Ge₃N₄ (germanium nitride) in I4̄3d, cell parameters taken from Zr₃N₄ | PBEsol (remark: without LO-TO splitting) | highest phonon wavenumber at q = 0 (without LO–TO splitting): 875 cm^-1 [experiment: unstrained Ge3N4 (Fd-3m): highest zone-centre phonon = 856 cm⁻¹ (powder, Raman spectroscopy)]
MnPtAgGa in F4̄3m | PW91 | N(E) within ~0.2 eV of EF: 0.453 states/eV per atom | Fermi velocity averaged over the Fermi surface: 6.447 10⁵ m/s | DOS spin polarization near EF: -24.66 % | highest spin magnetic moment among all atomic sites: 3.744 Bohr magnetons
ScSbS3, sheet | r2SCAN | conduction-band effective mass: 0.36 m₀
SnTiMoSe₆ in P3m1 | rev-vdW-DF2 | E_form: -0.6 eV per atom
SrTiO₃ (strontium titanate) in Pm, cell parameters taken from BaTiO₃ | PBEsol | mean NN distance: 2.045 Å | average nearest-neighbor distance at the 12-coordinate Sr site: 2.831 Å
Nb₂TiRe in P2/m, (001) plane strained biaxially by +2.4% | PBE | N(E) within ~0.2 eV of EF: 0.998 states/eV per atom | strain energy Es: 16.43 meV/atom | mean in-plane stress (negative in compression): 6.526 GPa
Zn2PCl in P3m1 | PET-OMat-S (machine-learned potential) | lowest zone-center optical phonon frequency (negative if imaginary): 37.19 cm^-1
CuAu-ordered Ga₂SbAs in P4̄m2, (100) plane strained biaxially by +0.8% | PET-OMat-S (machine-learned potential) | volume: 27 Å^3/atom
LaPrZn₆Si₄ in P6/mmm, (0001) plane strained biaxially by -1.2% | PBEsol | a-axis length: 5.394 Å | unit-cell edge length c: 8.130 Å | calculated density: 6.358 g cm⁻³ | mean NN distance: 2.648 Å | smallest first-neighbour distance of zinc: 2.550 Å | longest Zn–neighbour distance in the first coordination sphere: 2.697 Å
SrCaZr2O6 in P4/mmm | PBEsol+U | conduction-band effective mass: 0.49 m₀
MgCdZn2O4 in C2, C2 order | PBE0 | calculated band-gap energy: 3.2 eV
PbGeSb₂TeSe₄ in Cm | r2SCAN (remark: doubtful: the gap is so narrow that the bands may be inverted) | conduction-band effective mass: 0.08 m₀
RbKAu₂ in Fm3̄m, external pressure of 3 GPa | MACE-MPA-0 (machine-learned potential) | volume: 29 Å^3/atom
MnP-type FeP in Pnma, +3% shear strain between [100] and [001] | PET-OMat-S (machine-learned potential) | strain energy Es: 4.592 meV/atom | shear stress σs: 4.298 GPa
TiZrO₄ in R3̄m | GW (G0W0 from PBE) | calculated minimum direct band gap: 3.211 eV [experiment: TiZrO4 (alloy, Pbcn): band gap = 3.65 eV (diffuse reflectance at room temperature)]
TlCu₇O₄ in P2/m | r2SCAN+rVV10 | E_form: -0.5 eV per atom